Computed values

Calculations on HfZrS4 (space group P-3m1, trigonal) (-2.4% strain applied along the [1-100] axis) with LDA (VWN) yield a hole mass (harmonic mean over directions) of 0.532 m_e. Calculations on C5Si (space group P-3m1, trigonal) with PBEsol yield a hole mass (harmonic mean over directions) of 0.581 m_e, a shear modulus (Hill average) of 298.8 GPa, a Young's modulus (Hill average) of 683.4 GPa, an elastic constant C11 of 714.5 GPa and an elastic constant C12 of 107.0 GPa. With PBE, we obtain for CdZnS2 (space group R3m, rhombohedral) (-2% isotropic strain within the (0001) plane) a strain normal to the (0001) plane of 1.419 %. With MACE-MPA-0+D3(BJ) (machine-learned potential), we obtain for AgCuCl2 (space group P3m1, trigonal) (+2.4% isotropic strain within the (0001) plane) a lowest optical phonon at the zone centre (negative if imaginary) of 20.52 cm⁻¹. With PBEsol, we obtain for Ga3Al2As3Sb2 (space group R3m, rhombohedral) a lattice constant a of 4.144 Å, a lattice constant c of 50.88 Å, a density of 4.814 g/cm³ and a mean distance to the nearest neighbour of 2.496 Å. With MACE-MPA-0 (machine-learned potential), we obtain for MgZn4S5 (space group R3m) (+1% biaxial strain in the (0001) plane) a volume of 21 Å³/atom. Calculations on AlBN2 (space group P3m1, trigonal) with PBE yield a static dielectric constant of 11. With optB86b-vdW, we obtain for LiIn3 (space group P63/mmc) (remark: doubtful: it includes the strain energy of another functional's geometry) a formation energy of -0.1 eV/atom. With PBE+U, we obtain for Rb2Ni2V4O13 (space group C2/m, monoclinic) a lattice constant a of 15.84 Å, a lattice constant b of 3.802 Å, a lattice constant c of 9.187 Å and a β of the conventional cell of 100.8 °. Calculations on TaNb2N3 (space group Cm, monoclinic) (+1.5% isotropic strain within the (001) plane) with PBE yield a lattice constant a of 7.835 Å, a lattice constant b of 3.002 Å, a lattice constant c of 5.836 Å, a density of 10.13 g/cm³, a mean distance to the nearest neighbour of 2.220 Å and a shortest distance from N to its first shell of neighbours of 2.206 Å. Calculations on Sc2Ge2Se5 (space group P-3m1, trigonal) with LDA (VWN) yield a mean electron effective mass of 0.22 m_e. Calculations on Pb2MoO5 (dilead molybdate) (space group C2/m, monoclinic) (-2% strain applied along the [010] axis) with LDA yield a computed band gap of 2.2 eV. Measurements on unstrained Pb2MoO5 (C2/m) find a band gap of 4.25 eV (single crystal, optical absorption edge). With PBE+D3(BJ), we obtain for W3ReSe8 (space group Pmm2) a density of states within about 0.4 eV of the Fermi level of 0.211 states/eV per atom. Calculations on RbYCdN2 (space group P222) (-2.4% biaxial strain in the (100) plane) with PET-OMAD-S (machine-learned potential) yield an energy relative to the unstrained cell of 8.714 meV/atom and a mean in-plane stress, positive in tension of -2.522 GPa. With r2SCAN, we obtain for GaAlSb2 (space group P3m1, trigonal) (at a pressure of 20 GPa) a computed band gap of 0.7 eV. Calculations on monoclinic zirconia (-3% isotropic strain within the (001) plane) with rigid-ion Morse (force field) yield a volume of 12 Å³/atom. Measurements on unstrained ZrO2 (P21/c) find a volume of 11.73 Å³/atom (298 K, diffraction).